Computed values

Within r²SCAN with independent particles and r²SCANh's gap, where absorption reaches 1 per μm, BaSrZr<sub>2</sub>SeS<sub>5</sub> [P2<sub>1</sub>/m] (gap: own, wavelength: 1550, thickness: 500) (remark: 0.95 eV above the gap) is found to have a photon energy at α = 1 × 10⁴ cm⁻¹ of 2.11 eV.
Within r²SCAN, a TmBiO<sub>3</sub>(0001) slab [R-3] is found to have an E<sub>surf</sub> of 0.21 J/m2.
Within HSE06, RaLa<sub>2</sub>Al<sub>2</sub>O<sub>7</sub> [I4/mmm] is found to have a volume of 12.6 A^3/atom.
Within PBEsol, a VNiBe<sub>2</sub>(211) slab [Fm-3m] is found to have an E<sub>surf</sub> of 2.76 J/m2.
NaGeTaO<sub>5</sub> [C2/c] was studied in HSE06+D3, where its formation enthalpy equals -2.39 eV/atom.
The (11-20) surface of AlGe2Si2As [P3m1] was studied in r²SCAN, where its E<sub>surf</sub> equals 1.20 J/m2.
Within r²SCAN with spin-orbit coupling, Sr<sub>3</sub>Hf<sub>2</sub>O<sub>7</sub> [Cmc2<sub>1</sub>] is found to have a spin splitting at the top of the valence band with the r2SCAN meta-GGA of 31 meV, a Rashba parameter at the VBM (r2SCAN) of 0.31 eV Å, a single-axis spin fraction at the valence band edge in r²SCAN of 100 %, an overall proportion of VBM spin polarization along one axis from r2SCAN of 98 % and a CBM spin splitting (r2SCAN) of 51 meV.
Within r²SCAN+rVV10, CoAl<sub>3</sub>O<sub>6</sub> [R3] is found to have a net spin moment of 0.00 Bohr magnetons per atom.
Cu11Zn6GeSe3S15 [P31m] was studied in r²SCAN, where its formation enthalpy equals -0.51 eV/atom.
Ni<sub>2</sub>O<sub>3</sub> [P2/m] was studied in r²SCAN+U, where its crystallographic density D<sub>x</sub> equals 5.44 g/cm3 and its energy relative to the most stable decomposition products equals 80 meV atom⁻¹. In the lab, Ni2O3 (phase not stated) shows a density of 4.83 g/cm³.
Within r²SCAN, a Hf<sub>3</sub>CoRh<sub>2</sub>Bi<sub>3</sub>(001) slab [Pnma] is found to have an E<sub>surf</sub> of 0.95 J/m2.
Within HSE06, CaZn<sub>2</sub>Ti<sub>2</sub>Ta<sub>2</sub>O<sub>12</sub> [R-3] is found to have a volume of 11.7 A^3/atom.
Within HSE06, rhombohedral SbSiTe₃ [R-3, rhombohedral] is found to have a theoretical band gap of 0.92 eV. Experimentally, SbSiTe3 (R-3) has a band gap of 0.6 eV (powder, optical absorption edge).
Within r²SCAN, Zr<sub>4</sub>O<sub>5</sub>N<sub>2</sub> [C2/c] is found to have a formation enthalpy of -3.08 eV/atom.
Ir<sub>2</sub>ZnSn<sub>2</sub> [P-4c2] was studied in r²SCAN, where its net spin moment equals 0.00 Bohr magnetons per atom.
Within r²SCAN+rVV10, a LiCdBS<sub>3</sub>(11-2) slab [Cc] is found to have an E<sub>surf</sub> of 0.53 J/m2.